Formula & Space group & System & Theory & Remark & Result & expt. \\
\hline
hexagonal Zr3Ti3CuSe2 & P-62m & - & r2SCAN & - & cell volume per atom 17.5 Å³/atom & - \\
YScCu2Ga2 & P-3m1 & at 6 GPa & HSEsol & without LO-TO splitting & highest phonon wavenumber at q = 0 (without LO–TO splitting) 265 1/cm & - \\
rhombohedral P & R-3m & - & HSE06+D3 & - & calculated Eg (direct) 4.098 eV & P (orthorhombic layered black phosphorus, Cmce): band gap 0.3 eV (electrical measurements) \\
tetragonal HfTiN2S & I4mm & +1% equibiaxial strain in (001), other strain components zero & r2SCAN & without LO-TO splitting & highest phonon wavenumber at q = 0 (without LO–TO splitting) 655 1/cm & - \\
rhombohedral KCu2BiCl6 & R-3 & - & TM & doubtful & harmonic average of the effective mass of holes over crystal directions 2.969 m0 & - \\
trigonal Ti3PtZn2 & P-3m1 & - & SOGGA11 & - & formation energy from the elements -0.39 eV/atom & - \\
orthorhombic Cs3TaS2Se2 & Fmm2 & (001) plane strained biaxially by -1% & HSE06 & - & cell volume per atom 39.5 Å³/atom & - \\
SrBeSbH & P3m1 & - & PBEsol & - & Debye characteristic temperature from elastic data 365.8 K & - \\
alpha-ZnP2 & P43212 & -1.5% [001] uniaxial strain & r2SCAN & - & lowest optical-branch frequency at the BZ center (negative for an imaginary mode) 60.11 1/cm; average high-frequency dielectric constant 9.040; long-wavelength index of refraction (isotropic average) 3.007 & unstrained ZnP2 (P41212): refractive index 3.115 (single crystal, at 632.8 nm, along c, 293 K) \\
trigonal BeZnSeTe & P3m1 & - & PBEsol & - & cell volume per atom 22.2 Å³/atom & - \\
monoclinic MgCu2SnSe3Te & Cm & - & HSE06 & - & calculated Eg (direct) 0.945 eV; harmonic average of the effective mass of holes over crystal directions 0.303 m0 & - \\
cubic Zn4SnGeO8 & F-43m & - & r²SCAN+rVV10 & doubtful & harmonic average of the effective mass of holes over crystal directions 2.326 m0 & - \\
triclinic Si3GeN4O2 & P1 & - & r2SCAN & - & max. Γ phonon freq. (computed cell) 1074 1/cm; energy relative to the composition-weighted average of Si2N2O and Ge2N2O in their Cmc21 forms 1.914 meV per atom & - \\
rock salt NaCl & - & - & r2SCAN & - & a 5.575 Å; density ρ 2.240 g/cc; mean nearest-neighbor separation 2.788 Å; average bond length from Cl to its 6 closest atoms 2.788 Å & a = 5.64 Å (halite), density 2.15 g/cm³ (initial density of shock specimen) \\
orthorhombic B3NP2 & Imm2 & +1.2% [001] uniaxial strain & PBEsol & without LO-TO splitting & highest phonon wavenumber at q = 0 (without LO–TO splitting) 964 1/cm & - \\
tetragonal CaPdGa6 & P4/mmm & - & HSE06 & - & cell volume per atom 19.1 Å³/atom & - \\
monoclinic Au2HgGeS2Se2 & C2 & - & r2SCAN & - & lowest optical-branch frequency at the BZ center (negative for an imaginary mode) 34.05 1/cm & - \\
tetragonal Ag2CdSe4 & I41/a & at a pressure of 4 GPa & r2SCAN & doubtful: the cell's symmetry or starting geometry may have kept it from a lower structure & a 6.871 Å; c 12.86 Å; density ρ 7.048 g/cc; mean nearest-neighbor separation 2.525 Å; shortest bond length from Ag to its first coordination sphere 2.482 Å; distance from silver to the furthest atom in its first coordination sphere 2.509 Å & - \\
Hg4SSe2Te & R3m & on the lattice of Cd4SSe2Te & HSE06 & - & calculated band-gap energy 0.00 eV & - \\
tetragonal Cu2HgPbS4 & I-42m & (001) plane strained biaxially by +2% & PET-OMat-S (machine-learned potential) & - & lowest optical-branch frequency at the BZ center (negative for an imaginary mode) 46.78 1/cm & - \\
hexagonal ZrAs & P63/mmc & starting prototype: NiAs & WC & - & density of states N(E) averaged over approximately EF ± 0.2 eV 0.607 states/eV per atom; average band velocity magnitude at EF 4.213 10⁵ m/s & - \\
InAl6Sb3As4 & C2/m & at 8 GPa & HSE06 & - & cell volume per atom 19.2 Å³/atom & - \\
cubic Ba2AuP & Fm-3m & - & PET-OMat-S (machine-learned potential) & - & bulk modulus 36 GPa & - \\
tetragonal Y2IrAuC & P4/mmm & - & PBEsol & - & calculated band-gap energy 0.00 eV & - \\
tetragonal SrAl2S4 & I422 & +1.6% equibiaxial strain in (110), other strain components zero & PET-OMat-S (machine-learned potential) & without LO-TO splitting & highest phonon wavenumber at q = 0 (without LO–TO splitting) 486 1/cm & - \\
cubic RbGaH4 & F-43m & (111) plane strained biaxially by +1% & HSE06+BSE & - & binding energy of the first direct exciton 1.296 eV; E_opt (first bright exciton) 5.060 eV; n(589 nm) with excitonic effects 1.836 & - \\
TiVInC & P63mc & - & PET-OMat-S (machine-learned potential) & - & formation energy from the elements -0.54 eV/atom & - \\
TiAs2O6F2 & P-3 & - & rVV10 & doubtful & harmonic average of the effective mass of holes over crystal directions 3.875 m0 & - \\
monoclinic NaTl2InBr4 & P2/m & - & LDA & doubtful: it includes the strain energy of another functional's geometry & formation energy from the elements -1.16 eV/atom & - \\
Ga5B2As4Sb3 & R3m & - & PBEsol & - & cell volume per atom 22.2 Å³/atom & - \\
cubic SrZn2In & F-43m & - & vdW-DF3-opt2 & without LO-TO splitting & highest phonon wavenumber at q = 0 (without LO–TO splitting) 159 1/cm & - \\
MoCdInF6 & P312 & - & r2SCAN & without LO-TO splitting & highest phonon wavenumber at q = 0 (without LO–TO splitting) 483 1/cm & - \\